LiGeBiSe3 [P3m1] by LDA => volume 22.4 Å³/atom
C2HCl5 [Pnma], +0.8% uniaxial strain along [001] by r2SCAN+D3(BJ) => volume 21.3 Å³/atom
AlAg2BaSe4 [I222] by r²SCAN => volume 25.9 Å³/atom
orthorhombic yttrium monoaluminate, +1% biaxial strain in the (001) plane by PET-MAD-S 1.6 (machine-learned potential) => volume 10.3 Å³/atom [measured: unstrained YAlO3 (P63/mmc): volume 12.34 Å³/atom (diffraction)]
Ga2Se2Te [I41md] by PBEsol => volume 28.3 Å³/atom [measured: volume 28.26 Å³/atom (diffraction)]
Ag4LaLi3 [R-3m] by r²SCAN => volume 19.6 Å³/atom
Pb2Sn2SeTe3 [Cmmm], at 3 GPa by r²SCAN => volume 30.5 Å³/atom
copper(I) dicyanamide (CuC2N3) [Cmcm] by PBEsol+D3(BJ) => volume 11.7 Å³/atom
C2H6Zn [P2_1/c], at 4 GPa by HSE06+D3 => volume 7.7 Å³/atom
C16H6Cl2N4 [P2_1/c] by PET-OMAD-S+D3(BJ) (machine-learned potential) => volume 10.8 Å³/atom [measured: volume 11.69 Å³/atom (296 K, diffraction)]
VW3S3Se5 [P3m1] by rev-vdW-DF2 => volume 19.4 Å³/atom
SnZnCl6 [P3] by PBEsol => volume 24.0 Å³/atom
In3As2Sb [Immm], +1% biaxial strain in the (001) plane by r²SCAN => volume 25.0 Å³/atom
LuZrBi [P4/nmm] by r²SCAN => volume 25.7 Å³/atom
CoFe2Se4 [C2/m] by PET-OMat-S (machine-learned potential) => volume 16.3 Å³/atom
C6H3F5O3Se [P-1], at 1 GPa by HSE06+D3(BJ) => volume 10.9 Å³/atom
TaW7 [Immm] by HSE06 => volume 16.0 Å³/atom
NbVO5 [P4/nmm] by r2SCAN+D3(BJ) => volume 13.1 Å³/atom
LiBi2NbO6 [R3], R3 order with 40% unlike pairs by PBEsol (remark: doubtful: a label or description may not fit the structure that was computed) => volume 14.0 Å³/atom
MgCd3Te4 [Pm-3m] by PET-OMat-S (machine-learned potential) => volume 28.4 Å³/atom
In3PSb2 [P4/mmm] by MACE-MPA-0 (machine-learned potential) => volume 25.4 Å³/atom
Nb2Na2Se3S [P3m1] by LDA => volume 19.0 Å³/atom
TiNb2Ru4Al [R-3m], R-3m order with 50% unlike pairs by SevenNet-l3i5 (machine-learned potential) => volume 15.2 Å³/atom
SnPb4Se3Te2 [R3m] by GFN1-xTB (tight binding) => volume 26.7 Å³/atom
CH6BF4N3 [R3m], at 6 GPa by r2SCAN+D3(BJ) => volume 7.3 Å³/atom [measured: CH6BF4N3 (R3m) at ambient pressure: volume 9.73 Å³/atom (diffraction)]
Sn5Mg2S5Se2 [R3m] by r²SCAN => volume 23.4 Å³/atom
MgHg3Te4 [R3m] by LDA => volume 33.4 Å³/atom
AuGaS2 [I-42d] by PBEsol (remark: doubtful: two programs disagree under PBEsol) => volume 21.1 Å³/atom
MgMn4Se2Te3 [I-4m2], spins ferromagnetic by r²SCAN => volume 29.9 Å³/atom
Ni5Li [R32] by MACE-MPA-0 (machine-learned potential) => volume 10.9 Å³/atom
NiPdMn [C2/m], at 2.5 GPa by r²SCAN => volume 13.2 Å³/atom
Ta3B2 [P4/mbm] by r²SCAN => volume 12.6 Å³/atom